Calculations on NO₂F [Cmcm, No. 63] with HSE06 yield a calculated VBM–CBM gap of 6.45 eV.

With r²SCAN, we obtain for Pd₅Si₃ [Pbam, No. 55] a calculated VBM–CBM gap of 0.00 eV.

With HSE06, we obtain for Nb2OTe4Cl10 [P-1] a calculated VBM–CBM gap of 1.45 eV.

With HSE06, we obtain for Cd₂ZnGa₃As₃S₃ [Pmm2, No. 25] a calculated VBM–CBM gap of 1.28 eV.

Calculations on ScAlO3 [P63/mmc] with DD-RSH-CAM yield a calculated VBM–CBM gap of 7.58 eV.

With HSE06, we obtain for LaZnSnH [P3m1, No. 156] a calculated VBM–CBM gap of 0.53 eV.

Calculations on CdGa2GeAs4 [P2221] with r2SCAN+rVV10 yield a calculated VBM–CBM gap of 0.10 eV.

Calculations on NH4AlGeO4 [I-4] with G0W0 with spin-orbit coupling yield a calculated VBM–CBM gap of 7.56 eV.

Calculations on TaNb₂B₃O₁₂ [I4₁/amd, No. 141] with HSE06 yield a calculated VBM–CBM gap of 4.52 eV.

With HSE06, we obtain for rhombohedral AlF₃ a calculated VBM–CBM gap of 10.53 eV. Experimentally, it has a band gap of 11.0 eV (approximate value).

With HSE06, we obtain for BaGeSe₂ [Cc, No. 9] a calculated VBM–CBM gap of 2.32 eV.

Calculations on CaIrSi₃ [I4mm, No. 107] with r²SCAN yield a calculated VBM–CBM gap of 0.00 eV. In the lab, it shows a band gap of 0 eV (a metal, no gap).

Calculations on ordered Mg₀.₅Zn₀.₅O [Cmmm, No. 65] with HSE06 yield a calculated VBM–CBM gap of 3.77 eV. As measured, Mg0.5Zn0.5O (alloy, P63mc) has a band gap of 4.5 eV (film).

With r²SCAN, we obtain for NiBe₃ [Fm-3m, No. 225] a calculated VBM–CBM gap of 0.00 eV.

With HSE06, we obtain for Ba₂CdSe₃ [Pnma, No. 62] a calculated VBM–CBM gap of 2.59 eV.

With r²SCAN, we obtain for ScMnPd₂Sb₂ [P-4m2, No. 115] a calculated VBM–CBM gap of 0.00 eV.